According to r2SCAN0, Fe3P (triiron phosphide) (space group I-4, no. 82) has a Fe spin moment of 3.29 μ_B. When it is measured, the ordered moment is 1.25 μB (for Fe, neutron diffraction).